Calculated properties

Crystal  Symmetry  Case  measured  Functional  Volume per atom [Å3/atom]
Al2SiO5  Pnnm  -  volume = 10.69 Å³/atom (diffraction)  r2SCAN  10.7
O5 Ta2  Pmmn, no. 59  +1% (001) biaxial strain  unstrained O5 Ta2 (Pmmm): volume = 12.73 Å³/atom (diffraction)  PBE  14.4
Co2 Ni1 Pt1 Si4  Pm, no. 6  +1% (010) biaxial strain  -  PET-OMat-S (machine-learned potential)  12.8
cubic perovskite LaAlO$_{3}$  -  +0.75% (001) biaxial strain  unstrained LaAlO3 (Pm-3m): volume = 11.08 Å³/atom (diffraction)  PBEsol  10.9
ordered InSe$_{0.5}$S$_{0.5}$  R3m, no. 160  under 4 GPa  -  PBE+D3(BJ)  25.0
Al1 O3 Sc1  R3, no. 146  -1.5% (0001) biaxial strain  unstrained Al1 O3 Sc1 (Pnma): volume = 9.30 Å³/atom (293 K, diffraction)  rigid-ion Morse (force field)  9.9
TiPtSi  Pnma  -  -  PBEsol  14.5
In1 Na1 O2  R$\bar{3}$m, no. 166  uniaxially strained by +1% along [11$\bar{2}$0]  -  MACE-MPA-0 (machine-learned potential)  13.0